Computed values

1. tetragonal Au2 Mg9 Sr1 (space group I4₁/amd, tetragonal): r2SCAN bulk modulus 46 GPa
2. triclinic ZnC₆O₃NH₁₄Cl (space group P1̄, triclinic): r2SCAN+rVV10 bulk modulus 15 GPa
3. cubic Mn1 Si1 V6 (space group Pm3̄, cubic): r2SCAN bulk modulus 172 GPa
4. diindium pentatelluride(I): r2SCAN+rVV10 bulk modulus 19 GPa
5. monoclinic Au1 Ca2 Si2 (space group C2/m, monoclinic): r2SCAN bulk modulus 45 GPa
6. rhombohedral La2 Mg2 Sb3 (space group R3̄m, rhombohedral): r2SCAN+rVV10 bulk modulus 55 GPa
7. orthorhombic bismuth cobaltate (space group Pnma, orthorhombic): r2SCAN+rVV10 bulk modulus 206 GPa
8. orthorhombic Ca1 Cd3 O4 (space group Cmmm, orthorhombic): r2SCAN bulk modulus 140 GPa
9. monoclinic Se4 V2 Zr1 (space group Cm, monoclinic): r2SCAN bulk modulus 65 GPa
10. orthorhombic Pt3 Sc2 Ti1 (space group Immm, orthorhombic): r2SCAN bulk modulus 156 GPa
11. tetragonal Cu2 O2 Sr1 (space group I4₁/amd, tetragonal): r2SCAN+rVV10 bulk modulus 87 GPa
12. HfMoO4 (space group C2/m): r2SCAN+U bulk modulus 230 GPa
13. cubic Ca1 Cu3 Mn2 O12 Ru2 (space group Pn3̄, cubic): r2SCAN bulk modulus 212 GPa
14. rhombohedral tricalcium orthophosphate (space group R3̄m, rhombohedral): r2SCAN bulk modulus 113 GPa [experiment: bulk modulus = 100.2 GPa (powder, 300 K, synchrotron XRD in diamond-anvil cell to 40 GPa)]
15. Cd2ZnS3 (space group Imm2): r2SCAN bulk modulus 66 GPa
16. Li4TeO5 (space group P-1): r2SCAN bulk modulus 83 GPa